{"compound": "Ta2O5", "space_group": "Cmmm", "system": "W substituting for Ta, 1 in 8", "method": "DFT (LDA)", "a-axis lattice constant [Å]": 3.811, "length of lattice vector b [Å]": 12.94, "c [Å]": 3.841, "avg. dopant–NN distance (6 neighbors) [Å]": 1.936, "atomic volume change ΔΩ/Ω_0 [%]": -0.595}
{"compound": "rhombohedral Pt3NiAl4", "space_group": "R3, rhombohedral", "system": "substitutional lithium on the nickel site (Li_Ni), 1 in every 4 substituted", "method": "DFT-PBEsol", "a-axis lattice constant [Å]": 6.819, "c [Å]": 8.348, "avg. dopant–NN distance (7 neighbors) [Å]": 2.658, "atomic volume change ΔΩ/Ω_0 [%]": 0.811}
{"compound": "tetragonal indium bismuthide", "space_group": "P4/nmm, tetragonal", "system": "substitutional tin on the bismuth site (Sn_Bi), with 12.5% tin", "method": "DFT-PBEsol", "a-axis lattice constant [Å]": 4.874, "c [Å]": 4.835, "avg. dopant–NN distance (4 neighbors) [Å]": 3.163, "atomic volume change ΔΩ/Ω_0 [%]": -1.697}
{"compound": "B4 magnesium oxide", "method": "DFT-PBEsol", "a-axis lattice constant [Å]": 3.301, "c [Å]": 5.015, "volumetric mass density [g/cm³]": 2.828, "avg. NN distance r_NN [Å]": 1.974, "average bond length from Mg to its 4 closest atoms [Å]": 1.979, "measured": "MgO (periclase, Fm-3m): density = 3.58 g/cm³ (298 K)"}
{"compound": "trigonal MgCd3Zn4O8", "space_group": "P3m1, trigonal", "method": "DFT-PBEsol", "a-axis lattice constant [Å]": 6.719, "c [Å]": 5.485}
{"compound": "wurtzite ZnO", "space_group": "P63mc", "method": "DFT-PBE", "a-axis lattice constant [Å]": 3.287, "c [Å]": 5.306, "volumetric mass density [g/cm³]": 5.443, "avg. NN distance r_NN [Å]": 2.003, "average bond length from Zn to its 4 closest atoms [Å]": 2.005, "measured": "a = 3.252, c = 5.203 Å, density = 5.68 g/cm³ (hexagonal (6mm), single crystal)"}
{"compound": "orthorhombic ZrAg5Sn2", "space_group": "Pmm2, orthorhombic", "system": "substitutional cadmium on the tin site (Cd_Sn) (site 1 of 2), 1 in every 8 substituted", "method": "DFT-r2SCAN", "a-axis lattice constant [Å]": 4.736, "length of lattice vector b [Å]": 5.995, "c [Å]": 5.484, "avg. dopant–NN distance (12 neighbors) [Å]": 2.985, "atomic volume change ΔΩ/Ω_0 [%]": -1.066}
{"compound": "VNbSe2S2", "space_group": "P3m1", "system": "As substituting for Se (next to 3 Nb), 1 in 8", "method": "rev-vdW-DF2", "a-axis lattice constant [Å]": 3.341, "c [Å]": 11.91, "avg. dopant–NN distance (3 neighbors) [Å]": 2.624, "atomic volume change ΔΩ/Ω_0 [%]": -0.925}